Crystal  Space group  Case  Method  Remark  Volume [Å³ per atom]  observed
Si5C  I-4m2  +2% uniaxial strain along [001]  GFN1-xTB (tight binding)  -  18.0  -
Al₃CuAg  Cm, no. 8  -  PET-OMAD-S (machine-learned potential)  -  15.0  -
ZrGeTe  P4/nmm, no. 129  uniaxial strain ε = -1.2% along [001]  DFT-LDA  -  20.5  unstrained ZrGeTe (P4/nmm): volume = 21.42 Å³/atom (diffraction)
PtSSe  P3m1, no. 156  ordering with P3m1 symmetry, 25% of pairs unlike  PBE+D3(BJ)  -  18.5  -
CuKBrI  R3m, no. 160  at p = 1.5 GPa  DFT (PBEsol)  -  27.0  -
Nb₂F  Fmmm, no. 69  -  PET-MAD-S 1.6 (machine-learned potential)  -  15.9  -
Ga₃In₅  Pmmm, no. 47  -  DFT (PBE)  -  24.6  -
WZrNa₂S₄  P6̄m2, no. 187  (112̄0) plane strained biaxially by +1%  PET-OMAD-S (machine-learned potential)  -  18.4  -
LuGaO3  P63/mmc  -0.5% biaxial strain in the (0001) plane  DFT (PBE)  -  12.4  -
tetragonal ZrO₂  -  uniaxial strain ε = +2% along [110]  rigid-ion Morse (force field)  doubtful  11.2  unstrained ZrO2 (P42/nmc): volume = 11.13 Å³/atom (diffraction)
Nb2AsP  Pc  -  DFT (PBE)  -  16.8  -
ZnMnSb₂O₇  C2, no. 5  uniaxial strain ε = -1.6% along [010]  DFT-LDA  -  13.6  -
Ba3Ca3GaBiO2  P-4m2  -  r2SCAN meta-GGA  -  27.1  -
Ni₂FeMn  Pmmm, no. 47  -  MEAM (force field)  -  11.6  -
C  R3̄m, no. 166  -  rev-vdW-DF2  -  8.9  C (Fd-3m): volume = 5.67 Å³/atom (323 K, diffraction)
Al₇Ga  R3̄m, no. 166  -  DFT-LDA  -  15.9  -
SnMnCs₂Te₄  Fddd, no. 70  -  DFT (PBE)  -  44.2  volume = 41.67 Å³/atom (diffraction)
Zn₃SSe₂  Imm2, no. 44  -  PET-MAD-S 1.6 (machine-learned potential)  -  21.6  -
Hf2ZrTiN4  Cm  +1.5% biaxial strain in the (010) plane  DFT (PBEsol)  -  11.2  -
Ti₃CN₂  C2/m, no. 12  (001) plane strained biaxially by -2%  PET-OMat-S (machine-learned potential)  -  9.5  -
SnSrSc₂O₆  R3, no. 146  -  DFT (PBE)  -  13.3  -
Ba2AuSbS4  Pmmm  at 1 GPa  r²SCAN+D3(BJ)  -  27.6  -
B1 SrTe  -  (001) plane strained biaxially by +1.5%  SCAN  -  38.6  -
TiNbCu4  F-43m  +1% biaxial strain in the (001) plane  SevenNet-0 (machine-learned potential)  -  13.5  -